HgIBr (space group P2_1, #4) by r²SCAN+D4 → volume 37.0 Å³ per atom
NaCoGe2O6 (space group C2/c, #15) by r²SCAN+rVV10 → volume 10.7 Å³ per atom
Rb2NiAs2 (space group Cmcm, #63) by r2SCAN → volume 29.0 Å³ per atom
CaGdAlO4 (space group I4mm, #107) by PBE → volume 11.7 Å³ per atom
Cs3NiO3 (space group Amm2, #38) by PBE0 → volume 25.4 Å³ per atom
La2CoGaO6 (space group P21/m) by r²SCAN+U → volume 11.4 Å³ per atom
Na2Be5As4 (space group Cm, #8) by PBE → volume 16.7 Å³ per atom
FrCuF3 (space group C2/c, #15) by HSE06 → volume 20.2 Å³ per atom
W2IrC (space group P-6m2) by PBE → volume 12.9 Å³ per atom
Na3GdO2(O2) (space group P6_3/mmc, #194) by r2SCAN → volume 13.2 Å³ per atom
SrI2 (space group Pca2_1, #29) by r²SCAN+rVV10 → volume 41.8 Å³ per atom [measured: SrI2 (Pbca): volume = 41.45 Å³/atom (diffraction)]
BaICl (space group Pnma, #62) by PBE → volume 35.7 Å³ per atom